Computed values

At the rSCAN level, TiWN$_2$ [P$\bar{6}$m2] shows a mean atomic volume of 9.9 A^3/atom.

According to PET-OMAD-S (machine-learned potential), WC-type VN [P-6m2] has a mean atomic volume of 8.3 A^3/atom. Measurements on VN (Fm-3m) find a volume of 8.82 Å³/atom (293 K, diffraction).

At the PBEsol level, MgZn2O3 [I4/mmm] (-1.5% uniaxial strain along [001]) shows a CBM effective mass of 0.23 m₀.

According to PET-OMAD-S (machine-learned potential), YVO4 [I41/amd] has an elastic tensor component C$_{44}$ of 43.12 GPa, an isotropic Poisson ratio (VRH) of 0.335, an isotropic aggregate V$_P$ of 6.812 km/s, a transverse wave speed c$_T$ in a polycrystalline solid of 3.394 km/s and a Debye temperature from elastic wave velocities of 480.5 K. In the lab, YVO4 (I41/amd) shows a C44 of 48.3 GPa. In the lab, YVO4 (I41/amd) shows a Poisson's ratio of 0.33 (single crystal, Nd-doped).

At the PBEsol level, ordered Mg$_{0.5}$Zn$_{0.5}$O [P$\bar{6}$m2] (+1% biaxial strain in the (0001) plane) shows a mean atomic volume of 11.3 A^3/atom.

According to HSE06, AlBNAs [R3m] (-3% uniaxial strain along [0001]) has a calculated min. direct gap of 1.749 eV.

At the PBE level, HfWN2 [P-6m2] shows a mean atomic volume of 11.1 A^3/atom.

At the PBEsol level, rock-salt HfC [Fm$\bar{3}$m] (at 16 GPa) (remark: without LO-TO splitting) shows a highest optical phonon frequency at Γ of 503 cm⁻¹.

At the AM05 level, wurtzite CdSe shows a ΔE$_f$ of -0.57 eV/atom. Measurements on it find a formation enthalpy of -136 kJ/mol, or -0.705 eV/atom (α (hexagonal), 298 K).

At the GW (G0W0 from PBE) level, BN [F-43m] (at 8 GPa) shows a calculated min. direct gap of 11.18 eV. Measurements on BN (hexagonal (layered), P63/mmc) find a smallest direct gap of 6.42 eV (film, 300 K, photocurrent excitation spectroscopy).

At the r2SCAN+D3(BJ) level, CdCl2-type CdBr2 [R-3m] (at 4 GPa) shows a calculated min. direct gap of 3.641 eV. In the lab, CdBr2 (R-3m) at ambient pressure shows a band gap of 4.5 eV.

At the GW (G0W0 from PBE) level, ordered MgSe$_{0.5}$S$_{0.5}$ [P4/mmm] shows a calculated bandgap energy of 3.35 eV.